1. Rh₈Co (I4/mmm): MACE-MPA-0 (machine-learned potential) (remark: not the ground state) mean atomic volume 13.9 Å³/atom
2. BaSr₃Sb₂O (I4mm): rSCAN mean atomic volume 32.2 Å³/atom
3. SrYAgSSe₂ (Cmcm): PET-OMat-S (machine-learned potential) mean atomic volume 24.8 Å³/atom
4. rock-salt indium monoarsenide (Fm3̄m): PBEsol mean atomic volume 22.6 Å³/atom; vs experiment: InAs (F-43m): volume = 27.79 Å³/atom (diffraction)
5. Cd2HgZn2S5 (Cm): Stillinger-Weber (force field) mean atomic volume 22.8 Å³/atom
6. La₂Ag₂O₅ (C2/m): PBEsol mean atomic volume 14.8 Å³/atom
7. RuCoNiCu2Al5 (Amm2): HSE12s mean atomic volume 12.7 Å³/atom
8. Cs₂SnPbSe₆ (P1): PBEsol mean atomic volume 35.0 Å³/atom